Q: What does hybrid DFT (HSE06) give for AgZnSbO4 (I-4)?
A: The calculated VBM–CBM gap is 2.26 eV.

Q: What does hybrid DFT (HSE06) give for LaAuTe2 (Pnnm)?
A: The calculated VBM–CBM gap is 2.00 eV.

Task: estimate the HSE06+D3(BJ) result for YInSb2S8 (C2/m).
Answer: calculated VBM–CBM gap 1.06 eV

Task: estimate the vdW-DF-C09 result for trigonal AlIn2PAs2 (P3m1, no. 156).
Answer: calculated VBM–CBM gap 0.54 eV

Task: estimate the optPBE-vdW result for InRh2Si (P4/mmm).
Answer: calculated VBM–CBM gap 0.00 eV

Task: estimate the vdW-DF2 result for NbRh2Zn (P4/mmm) (on the lattice of MoRh2Zn).
Answer: calculated VBM–CBM gap 0.00 eV

Task: estimate the GW (G0W0@PBEsol) result for La2PbSnO6 (R-3).
Answer: calculated VBM–CBM gap 3.49 eV

Q: What does hybrid DFT (HSE06) give for cubic GaAgTi2 (Fm-3m, no. 225)?
A: The calculated VBM–CBM gap is 0.00 eV.

Q: What does r2SCANh give for orthorhombic Sc2Lu2S4BrCl3 (Fmm2, no. 42)?
A: The calculated VBM–CBM gap is 3.14 eV.

Task: estimate the WC result for MgScNO (P4/mmm).
Answer: calculated VBM–CBM gap 0.79 eV

Q: What does LAK give for orthorhombic SnSc2P (Cmcm, no. 63)?
A: The calculated VBM–CBM gap is 0.00 eV.

Task: estimate the hybrid DFT (HSE06) result for Zn4TeSe3 (P-43m).
Answer: calculated VBM–CBM gap 2.09 eV

Task: estimate the rev-vdW-DF2 result for orthorhombic MoHfC (Fmmm, no. 69).
Answer: calculated VBM–CBM gap 0.00 eV

Q: What does evGW@r2SCAN give for triclinic AlInZnSe3Te (P1, no. 1)?
A: The calculated VBM–CBM gap is 2.64 eV.

Q: What does DD-r2SCANH give for trigonal AgYS2 (P-3m1, no. 164) (constrained to the YAgSe2 lattice)?
A: The calculated VBM–CBM gap is 3.14 eV.

Q: What does TASK give for wurtzite beryllium monoxide (uniaxial strain ∥ [11-20]: +1%)?
A: The calculated VBM–CBM gap is 9.83 eV.
As measured, unstrained BeO (bromellite, P63mc) has a band gap of 10.2 eV.

Q: What does DFT (r2SCAN) give for orthorhombic Al2Ga3P3Sb2 (Imm2, no. 44) (-3% isotropic strain within the (001) plane)?
A: The calculated VBM–CBM gap is 0.24 eV.

Q: What does HSE06+D3 give for trigonal TiHf2S6 (P-3m1, no. 164)?
A: The calculated VBM–CBM gap is 1.30 eV.

Q: What does HSE12s give for cubic AlRuSr2O6 (Fm-3m, no. 225) (remark: not the ground state)?
A: The calculated VBM–CBM gap is 2.37 eV.

Q: What does DFT (PBEsol) give for orthorhombic PtSrGe3 (Fmm2, no. 42)?
A: The calculated VBM–CBM gap is 0.00 eV.
In the lab, PtSrGe3 (BaNiSn3 type, I4mm) shows a band gap of 0 eV (a metal, no gap).

Q: What does DD-RSH-CAM give for ScIn2AlN4 (Cmmm) (-3% uniaxial strain along [001])?
A: The calculated VBM–CBM gap is 2.19 eV.

Q: What does hybrid DFT (HSE06) give for trigonal HgMgS2 (P3m1, no. 156)?
A: The calculated VBM–CBM gap is 1.54 eV.

Task: estimate the PBE0 result for trigonal GaIn2Sb3 (P3m1, no. 156).
Answer: calculated VBM–CBM gap 0.67 eV

Task: estimate the HSEsol result for hexagonal RbBC (P63/mmc, no. 194).
Answer: calculated VBM–CBM gap 0.56 eV

Q: What does DFT (r2SCAN) give for monoclinic AlGaLi2Se2S2 (C2, no. 5) (constrained to the Li2InAlSe2S2 lattice)?
A: The calculated VBM–CBM gap is 2.29 eV.

Task: estimate the HISS result for Sc2InGa2N5 (C2/m).
Answer: calculated VBM–CBM gap 3.79 eV

Task: estimate the hybrid DFT (HSE06) result for orthorhombic TaW3Se4Te4 (Pmm2, no. 25).
Answer: calculated VBM–CBM gap 0.00 eV

Q: What does PBEsol+DMFT give for tetragonal NbTiS (P4/nmm, no. 129)?
A: The calculated VBM–CBM gap is 0.00 eV.

Q: What does rev-vdW-DF2 give for orthorhombic TaZn2N3 (Cmc21, no. 36)?
A: The calculated VBM–CBM gap is 2.25 eV.
In experiments on TaZn2N3 (alloy, P63mc), the band gap is 2.4 eV (film, UV-Vis absorption).

Q: What does hybrid DFT (HSE06) give for rhombohedral Al2Ga3As5 (R3m, no. 160)?
A: The calculated VBM–CBM gap is 1.71 eV.
As measured, Al0.40Ga0.60As (alloy, F-43m) has a band gap of 1.92 eV (film, 296 K, band-edge photoluminescence peak energy, composition by AES).

Task: estimate the hybrid DFT (HSE06) result for monoclinic ScK2SbS4 (P2/m, no. 10).
Answer: calculated VBM–CBM gap 2.12 eV

Task: estimate the HSE06+D3 result for monoclinic BiSI (bismuth thioiodide) (P21/m, no. 11).
Answer: calculated VBM–CBM gap 2.20 eV
Experimentally, BiSI (Pnma) has a band gap of 1.5 eV (powder, room-temperature diffuse reflectance).